DFT results

At the SCAN level, W2RuCo3 in R-3m shows a calculated band gap of 0.00 eV.
At the rVV10 level, C4H5NO4S in P-1 shows a lattice constant b of 7.319 Å, a lattice constant c of 7.550 Å, a density of 1.820 g/cm³ and a mean distance to the nearest neighbour of 1.217 Å. In experiments on it, a = 6.331, b = 7.472, c = 7.715 Å (150 K, X-ray diffraction, on the paper's own axes).
At the r2SCAN+rVV10 level, C4H16Cl4FeN2 in P21/c shows a calculated band gap of 0.94 eV.
At the SevenNet-0 (machine-learned potential) level, Rh5Pt in Cmmm shows a shear modulus (Hill average) of 64.31 GPa, a Young's modulus (Hill average) of 178.3 GPa, a Poisson's ratio (Hill average) of 0.386, a longitudinal speed of sound in a polycrystal of 5.057 km/s, a transverse speed of sound in a polycrystal of 2.178 km/s and an elastic Debye temperature of 300.6 K.
According to LAK, Mg2ZrCu in I4/mmm (remark: doubtful: it includes the strain energy of another functional's geometry) has an energy of formation of -0.07 eV/atom.
According to PET-OMat-S (machine-learned potential), Hf4TiNbN6 in P3m1 has a volume of 11.2 Å³/atom.
At the MEAM (force field) level, CrCo2 in Cmcm (under biaxial strain of -2% in the (001) plane) shows a volume of 11.0 Å³/atom.
According to DD-RSH-CAM, Cs2YbBrCl3 in Cmme (remark: 4f levels left out) has a calculated band gap of 7.79 eV.
According to HSE06 hybrid DFT, Hf4Si2CP in P-3m1 (remark: without LO-TO splitting) has a top optical phonon of 529 cm-1.
At the rVV10 level, C12H14N2O2Te4 in P2_1/c shows a volume of 12.7 Å³/atom.
At the rev-vdW-DF2 level, PNS2Cl6 in Immm shows a mean electron mass of 0.68 m_e.
At the rev-vdW-DF2 level, As10Te3 in R-3m (P = 3 GPa) shows a density of states within about 0.4 eV of the Fermi level of 0.219 states/eV per atom.